Calculated properties

2H delafossite CuGaO2 / DFT (PBE) / volume 11.4 Å³/atom; vs experiment: CuGaO2 (R-3m): volume 11.32 Å³/atom (diffraction)
wurtzite GaP (P63mc) / PBE+D3 / volume 20.9 Å³/atom; vs experiment: GaP (F-43m): volume 20.24 Å³/atom (diffraction)